First-principles data

orthorhombic TaNbO5 (space group No. 63) was studied in PBEsol, where its cell volume per atom equals 19 Å3/atom. monoclinic BaSrIn2O5 (space group No. 9) (+1.5% uniaxial strain along [100]) was studied in PBE, where its cell volume per atom equals 17 Å3/atom. Within PBE+U, Mg17Gd6Sn6C (space group Fm-3m) is found to have a cell volume per atom of 24 Å3/atom. Within PET-OMAD-S (machine-learned potential), tetragonal GeBiInTe4 (space group No. 119) (at 2 GPa) is found to have a cell volume per atom of 30 Å3/atom. InSc2BN4 (space group Cm) was studied in PBEsol, where its cell volume per atom equals 12 Å3/atom. Within rVV10, orthorhombic Al2B2N3As (space group No. 25) (at 8 GPa) is found to have a cell volume per atom of 12 Å3/atom. Within PBE+U, tetragonal Li4Ni3O3F4 (space group No. 139) is found to have a cell volume per atom of 9 Å3/atom. Within PBE, tetragonal Ba2FeTaO6 (space group No. 123) (remark: not the ground state) is found to have a cell volume per atom of 14 Å3/atom. rhombohedral CdHgSSe (space group No. 160) (-1% uniaxial strain along [0001]) was studied in PBEsol, where its cell volume per atom equals 27 Å3/atom. Within LDA, LaB12Pb (space group P4/mmm) is found to have a cell volume per atom of 10 Å3/atom. Within PET-OMat-S (machine-learned potential), monoclinic Ni2Cu5 (space group No. 12) (-1% biaxial strain in the (001) plane) is found to have a cell volume per atom of 11 Å3/atom. B2 TiNi (space group Pm-3m) was studied in PBEsol, where its cell volume per atom equals 13 Å3/atom. Measurements on TiNi (P21/m) find a volume of 13.69 Å³/atom (diffraction). Within MACE-MPA-0 (machine-learned potential), tetragonal Al2Co (space group No. 123) is found to have a cell volume per atom of 15 Å3/atom. Within SevenNet-0 (machine-learned potential), fcc Ir (space group Fm-3m) is found to have a cell volume per atom of 15 Å3/atom. When it is measured, the volume is 14.15 Å³/atom (diffraction). monoclinic PtPdNi2Si4 (space group No. 6) (+1.6% biaxial strain in the (010) plane) was studied in PBEsol, where its cell volume per atom equals 13 Å3/atom. Within PBEsol, tetragonal ordered In0.4Ga0.6As (space group No. 119) (+0.75% uniaxial strain along [110]) is found to have a cell volume per atom of 25 Å3/atom.